[hybrid DFT (HSE06)] CdBiSeS (R3m): calculated band gap Eg = 0.00 eV
[HSE06+D3] SO2 (#41), +0.8% [100] uniaxial strain: a = 6.148 Å, lattice parameter b = 5.939 Å, crystal density = 1.860 g/cc, mean nearest-neighbor separation = 1.423 Å, smallest first-neighbour distance of oxygen = 1.423 Å, d_max from O to its first coordination shell = 1.423 Å [experimental value: SO2 (Aea2): a = 6.07, b = 5.94, c = 6.14 Å (143 K, diffraction, on the paper's own axes); unstrained SO2 (phase not stated): density 1.928 g/cm³ (82 K)]
[PET-OMat-S (machine-learned potential)] CrCu5As (#123) (remark: not the ground state; doubtful: it relaxed to a cell whose proportions differ from the given one's by over 8%): modulus of rigidity (Hill average) = 24.86 GPa, E_VRH = 69.15 GPa, elastic tensor component C11 = 126.0 GPa, elastic tensor component C12 = 86.15 GPa, elastic tensor component C13 = 100.5 GPa, elastic tensor component C33 = 125.0 GPa
[PET-OMat-S (machine-learned potential)] Zr2CoNiSi2 (C2/m): atomic volume = 14.9 Å^3/atom
[r2SCAN+rVV10] MnC18N5H16O4 (#2): frequency of the lowest Γ-point optical mode (negative values denote imaginary frequencies) = 41.79 1/cm
[hybrid DFT (HSE06)] Al3N2As (#36): d_max from N to its first coordination shell = 1.951 Å
[BLYP] YSO (#1): enthalpy of formation = -2.51 eV atom⁻¹
[HSE12s] RhSn2 (#225): atomic volume = 20.9 Å^3/atom [experimental value: RhSn2 (I4/mcm): volume 19.37 Å³/atom (diffraction)]
[DFT-PBEsol] Ge5SiC4 (#8): electronic DOS in a window of about ±0.2 eV centered on the Fermi energy = 0.218 states/eV per atom
[MS0] Zr2Pt2Se7Te (#156) (remark: doubtful: it includes the strain energy of another functional's geometry): enthalpy of formation = -0.90 eV atom⁻¹
[DFT (r2SCAN)] Nb12As3P (#202): enthalpy of formation = -0.45 eV atom⁻¹
[TM] Ta3TiC4 (#221): electronic DOS in a window of about ±0.2 eV centered on the Fermi energy = 0.294 states/eV per atom
[PET-OMat-S (machine-learned potential)] SnPtSe4 (#74): atomic volume = 26.4 Å^3/atom
[hybrid DFT (HSE06)] ZnAl2O4 spinel (Fd-3m), -0.5% uniaxial strain along [110]: calculated band gap Eg = 5.95 eV
[rev-vdW-DF2] Pb2BiNbO6 (#146): hole effective mass (harmonic mean over directions) = 0.715 m0
[r2SCAN+rVV10] Al5WCo4 (#123): calculated band gap Eg = 0.00 eV